DFT-HSE06 run on Ta2O5 (tantalum pentoxide) (Immm) finished: theoretical smallest direct band-gap energy E_g,dir = 4.89 eV, theoretical band gap including spin-orbit coupling = 4.82 eV, density = 5.26 g/cc, ΔE vs. competing phases = 82 meV per atom [experiment: Ta2O5 (Amm2): band gap = 4.0 eV (powder, diffuse reflectance); Ta2O5 (phase not stated): band gap = 4.0 eV; Ta2O5 (rhombic): density = 8.2 g/cm³]
DFT-HSE06 run on I2SbV (P-3m1) finished: theoretical E_gap = 1.77 eV
DFT-r2SCAN run on FeMgN4Si2 (P2_1) finished: average volume per atom = 10.5 Å^3/atom
G0W0@r2SCAN run on GaHgLiS3 (Cc), start: r²SCAN finished: minimum direct gap from r²SCAN-based G₀W₀ = 3.17 eV, offset of the smallest direct gap above the band gap in G0W0 starting from r2SCAN = 0.00 eV
DFT-r2SCAN run on V4CoNi3Cu4 (Pm) finished: average volume per atom = 11.5 Å^3/atom
band alignment (HSE06, as a correction to r2SCAN) run on (110)-oriented pyrochlore scandium pyrogermanate surface, against: GaAs finished: HSE06 conduction band offset relative to GaAs = 1.62 eV, HSE06 VBO for holes coming from GaAs = 2.63 eV, limiting energy barrier from GaAs at the lowest-energy facet with the HSE06 hybrid functional = 1.62 eV
r2SCAN+D4 run on S2SeTa (P2_1/m) finished: average volume per atom = 19.3 Å^3/atom
DFT-r2SCAN run on ordered Mg0.5Zn0.5O (P2/m) finished: average volume per atom = 10.4 Å^3/atom
G0W0@r2SCAN run on 9R-silicon carbide finished: theoretical lowest direct G₀W₀ quasiparticle gap including SOC = 4.78 eV, theoretical G0W0+SOC direct–fundamental gap difference = 1.27 eV
DFT-HSE06 run on RbPbF3 (Pnma) finished: formation energy = -2.54 eV per atom
DFT-r2SCAN run on BMn2Pt6 (Fm-3m) (remark: the magnetic order is undecided) finished: magnetic moment per atom = 1.08 μ_B/atom
DFT-r2SCAN run on CaO5Ti2 (Cmcm) finished: bulk modulus B = 149 GPa
DFT-PBEsol run on CsBa6Ru3Os2O18 (P-3m1), face: (0 0 1) finished: Wulff area fraction of the main facet family = 58 %, elongation of the equilibrium morphology = 1, area fraction of {001} facets in the Wulff shape = 58 %
DFT-PBEsol run on Bi2CuHf4S11Cl (P21/m) finished: bulk modulus B = 24 GPa
r2SCAN+U run on LiAlCr2V2O8 (Cmc21) (remark: the magnetic order is undecided) finished: magnetic moment per atom = 0.43 μ_B/atom
DFT-r2SCAN run on ThMo2O8 (thorium molybdate) (P2_12_12_1) finished: magnetic moment per atom = 0.00 μ_B/atom
DFT-r2SCAN run on LiNb6Sb4Te10 (I-43m) finished: formation energy = -0.43 eV per atom
DFT-r2SCAN run on Al2O7Si2 (C2/c) finished: modulus of rigidity = 88 GPa, E-modulus = 220 GPa
r2SCAN+rVV10 run on Mg9Zn2As4Te5 (I-4m2), (100) surface finished: γ_surf = 0.63 J/m²
DFT-r2SCAN run on CuO2Tm (P6_3/mmc) finished: formation energy = -2.68 eV per atom
PET-OMat corrected by r2SCAN, by classical dynamics run on CoMnNaO4 (Pmmn), element: Na, temperature: 600, vacancies: 2 finished: log₁₀ D_tr of Na (or upper bound) at 600 K for a vacancy fraction of 2% on its sublattice (classical MD, DFT-corrected potential) = -6.02 cm²/s, logarithm of the sodium ion conductivity (or its upper limit) at 600 K with 2% vacancies on the sodium sublattice = -1.10 log₁₀ of S/cm
DFT-r2SCAN run on O10Rb2Ti3Y2 (P2_1/c) finished: magnetic moment per atom = 0.00 μ_B/atom
r2SCAN+rVV10 run on (H3O)8NiSn3(Cl2)Cl22·32H2O (P1) finished: formation energy = -1.06 eV per atom
an optimally tuned hybrid (PBE-based, with a spin-orbit correction) run on BaO7SrTa2 (Immm) finished: theoretical difference between the minimum direct gap and the fundamental gap with the optimally tuned hybrid functional = 0.42 eV